Task: estimate the DFT (r2SCAN) result for TaHfSi₂ (P2₁/m, No. 11).
Answer: calculated band gap 0.00 eV

Q: What does optB86b-vdW give for PdSe (P63/mmc)?
A: The calculated band gap is 0.00 eV.
In the lab, PdSe (P42/m) shows a band gap of 0.2 eV (thermal gap).

Q: What does DFT (r2SCAN) give for InGaPSb (R3m, No. 160) ((0001)-plane biaxial strain: -1.5%)?
A: The calculated band gap is 0.47 eV.

Task: estimate the HSE06@PBE result for zincblende cadmium sulfide.
Answer: calculated band gap 1.99 eV
Measurements on CdS (F-43m) find a band gap of 2.5 eV.

Task: estimate the PBE+rVV10L result for RuCuGa₄ (Pmmm, No. 47).
Answer: calculated band gap 0.00 eV

Task: estimate the DFT-PBEsol result for yttrium niobate (P4̄m2, No. 115) (at p = 3 GPa).
Answer: calculated band gap 1.65 eV
Experimentally, YNbO4 (monoclinic fergusonite, C2/c) at ambient pressure has a band gap of 4.55 eV (powder, UV-vis diffuse reflectance).

Q: What does DFT-PBE give for Mg₃SnSi₂N₆ (P31m, No. 157) (+2% (112̄0) biaxial strain, out-of-plane dimension fixed)?
A: The calculated band gap is 0.24 eV.

Q: What does LDA (VWN) give for TaNbC2 (P-6)?
A: The calculated band gap is 0.00 eV.

Task: estimate the HSE06@PBE result for cubic potassium hexabromorhenate (Fm3̄m, No. 225) ((111)-plane biaxial strain: -1%) (remark: not the ground state).
Answer: calculated band gap 2.53 eV

Task: estimate the hybrid DFT (HSE06) result for iron telluride (Cmcm, No. 63) (with the lattice vectors of VTe).
Answer: calculated band gap 0.00 eV

Task: estimate the MS2 result for Mg₂LaTaO₆ (R3̄, No. 148) ((0001)-plane biaxial strain: +2%).
Answer: calculated band gap 4.19 eV

Task: estimate the DFT-PBE result for PbSiGe₂ (R3m, No. 160) (+0.8% axial strain in the [0001] direction).
Answer: calculated band gap 0.00 eV